Calculated properties

When Ag1 Ca1 Sb1 (P63mc, #186) is calculated with HSE06 hybrid DFT, the calculated energy gap is 0.58 eV.
We ran HSE06 hybrid DFT on As1 Ca1 Mg1 P1 Sr1 (Cmc21, #36) and found that its calculated energy gap is 1.67 eV.
When Ag2AlBS4 (I-4) is calculated with DD-r²SCANH, the calculated energy gap is 3.67 eV.
We ran HSE06 hybrid DFT on Fe6 Ge1 La3 Si2 (C2/m, #12) and found that its calculated energy gap is 0.00 eV.
We ran RS-DDH on Hf1 La2 Mg1 O6 (R3, #146) and found that its calculated energy gap is 6.91 eV.
We ran r2SCAN meta-GGA on half-Heusler TiIrSb (-1.2% uniaxial strain along [110]) and found that its calculated energy gap is 1.02 eV. In the lab, unstrained TiIrSb (F-43m) shows an optical gap of 2.4 eV (diffuse reflectance).
We ran HSE06 hybrid DFT on TaAu5 (C2/m) (at 6 GPa) and found that its calculated energy gap is 0.00 eV.
We ran HSE06 hybrid DFT on Ni2 Te1 (Cmcm, #63) (+0.5% biaxial strain in the (010) plane) and found that its calculated energy gap is 0.00 eV.
When Ba4Li3AgAs4 (Imm2) (on the lattice of Ba4Li3AgP4) is calculated with HSE06 hybrid DFT, the calculated energy gap is 1.21 eV.
When F6 Ga1 Nb1 (P312, #149) (+0.8% biaxial strain in the (0001) plane) is calculated with r2SCAN meta-GGA (remark: doubtful: it relaxed to a cell whose proportions differ from the given one's by over 8%), the calculated energy gap is 3.49 eV.
When MnIrGa (I4mm) (on the lattice of MnCoGa) is calculated with DFT (PBEsol), the calculated energy gap is 0.00 eV.
We ran r2SCAN meta-GGA on S5 Se1 Sn6 (C2/m, #12) and found that its calculated energy gap is 0.00 eV.